Simulation summary

Ca3BiPAs2 (P-6m2) by MACE-MPA-0 (machine-learned potential) => average volume per atom 35.9 Å³/atom
MgSc2C2 (P-6m2), -0.5% biaxial strain in the (0001) plane by revTPSS => average volume per atom 15.6 Å³/atom
B<sub>6</sub>N<sub>5</sub>Sb (P-6m2, hexagonal) by r2SCAN+D3(BJ) => average volume per atom 11.6 Å³/atom
HfTi<sub>3</sub>CN<sub>3</sub> (R3m, rhombohedral) by GFN1-xTB (tight binding) => average volume per atom 9.8 Å³/atom
CSi<sub>3</sub> (P2<sub>1</sub>/m, monoclinic) by DFT-r2SCAN => average volume per atom 15.5 Å³/atom
NbSi<sub>2</sub>C<sub>3</sub> (P3m1, trigonal), -3.6% (11-20) biaxial strain by PET-OMat-S (machine-learned potential) => average volume per atom 11.2 Å³/atom
GePb<sub>4</sub>C (Cm, monoclinic) by PET-MAD-S 1.6 (machine-learned potential) => average volume per atom 29.1 Å³/atom
platinum nickel silicide PtNi<sub>3</sub>Si<sub>4</sub> (Pmc2<sub>1</sub>, orthorhombic), -2% axial strain in the [100] direction by SevenNet-l3i5 (machine-learned potential) => average volume per atom 12.8 Å³/atom
SiGe (Cm, monoclinic) by Tersoff (force field) => average volume per atom 21.3 Å³/atom
CrCuAsI (R3m, rhombohedral) by PET-OMat-S (machine-learned potential) => average volume per atom 22.7 Å³/atom
Sn<sub>2</sub>OF<sub>2</sub> (C2/m, monoclinic), -2.25% axial strain in the [001] direction by DFT (LDA) => average volume per atom 17.1 Å³/atom [measured: unstrained Sn2OF2 (C2/m): volume = 18.87 Å³/atom (diffraction)]
lutetium cadmium sulfide Lu<sub>2</sub>CdS<sub>4</sub> (Fd-3m, cubic), +1.6% (001) biaxial strain by MACE-MPA-0 (machine-learned potential) => average volume per atom 24.9 Å³/atom [measured: unstrained Lu2CdS4 (Fd-3m): volume = 23.41 Å³/atom (diffraction)]
Cd<sub>2</sub>SbTaAs<sub>4</sub> (Pmm2, orthorhombic) by optB86b-vdW => average volume per atom 28.5 Å³/atom
HfZrO4 (Cmmm) by DFT-r2SCAN => average volume per atom 12.6 Å³/atom
IrPtGeSi (Pm), +1% biaxial strain in the (010) plane by DFT-PBEsol => average volume per atom 15.5 Å³/atom
indium gallium aluminum nitride In<sub>3</sub>GaAl<sub>2</sub>N<sub>6</sub> (P3m1, trigonal), -2% axial strain in the [0001] direction by MACE-MPA-0+D3(BJ) (machine-learned potential) => average volume per atom 13.0 Å³/atom